First-principles data

Task: estimate the PBE0 result for cubic SrTiO3 (Pm-3m) (-1.6% biaxial strain in the (001) plane).
Answer: calculated band gap 4.09 eV
Experimentally, unstrained SrTiO3 (cubic perovskite, Pm-3m) has a band gap of 3.2 eV.

Q: What does r2SCAN give for Ga5As3Sb2 (R3m) (+3.6% biaxial strain in the (11-20) plane)?
A: The volume is 26.6 A^3/atom.

Task: estimate the SevenNet-l3i5 (machine-learned potential) result for ordered PbZrS0.5Se2.5 (Amm2) (remark: without LO-TO splitting).
Answer: top zone-centre optical mode 364 1/cm

Q: What does PBEsol give for cubic SrRuO3 (Pm-3m)?
A: The mean density of states in a window of roughly ±0.2 eV centred on EF is 0.598 states/eV per atom, the spin polarization near EF is 10.30 % and the highest spin moment of any atom is 1.014 μB.
Experiment gives SrRuO3 (Pnma) an ordered moment of 1.4 μB (for Ru, neutron powder diffraction).

Q: What does LDA give for wurtzite CuCl (P6_3mc) (+0.8% [1-100] uniaxial strain)?
A: The calculated band gap is 0.40 eV.
When unstrained CuCl (F-43m) is measured, the optical gap is 3.2 eV (Z3 exciton absorption).

Q: What does PBEsol give for RuV2TiO6 (R3) ((0001) plane strained biaxially by +1%)?
A: The unit cell dimension a is 4.931 Å, the length of lattice vector c is 14.24 Å, the density is 5.763 g/cc, the average nearest-neighbor distance is 1.957 Å, the min. Ti–1NN distance is 1.928 Å and the longest Ti–X distance (X = first-shell neighbor) is 2.066 Å.

Task: estimate the PET-MAD-S 1.6 (machine-learned potential) result for SnTiSr2O6 (P4/mmm) (P4/mmm ordered phase, 33% dissimilar pairs).
Answer: relative energy vs. Fm-3m ordering 10.07 meV per atom

Q: What does r2SCAN give for Al3Cu2 (P-3m1)?
A: The volume is 14.5 A^3/atom.

Q: What does PBE+D2 give for VSi (F-43m) (remark: doubtful: it includes the strain energy of another functional's geometry)?
A: The E_f is 1.09 eV/atom.

Q: What does PET-OMat-S (machine-learned potential) give for AlBP2 (P1) (Cm ordering)?
A: The relative energy vs. P3m1 ordering is -47.31 meV per atom.

Task: estimate the PBE result for Ti2Hf2CN3 (Pmm2) (shear strain of +5.4% between the [010] and [001] directions).
Answer: mean density of states in a window of roughly ±0.2 eV centred on EF 0.364 states/eV per atom, elastic strain energy 14.52 meV per atom and shear stress τ 7.941 GPa

Q: What does LDA give for PbSnSe2 (P4mm) (remark: doubtful: the cell is unstable against strain in DFT)?
A: The c11 is 22.94 GPa, the c12 is 101.8 GPa, the c13 is 27.94 GPa, the c33 is 43.73 GPa and the c44 is -5.33 GPa.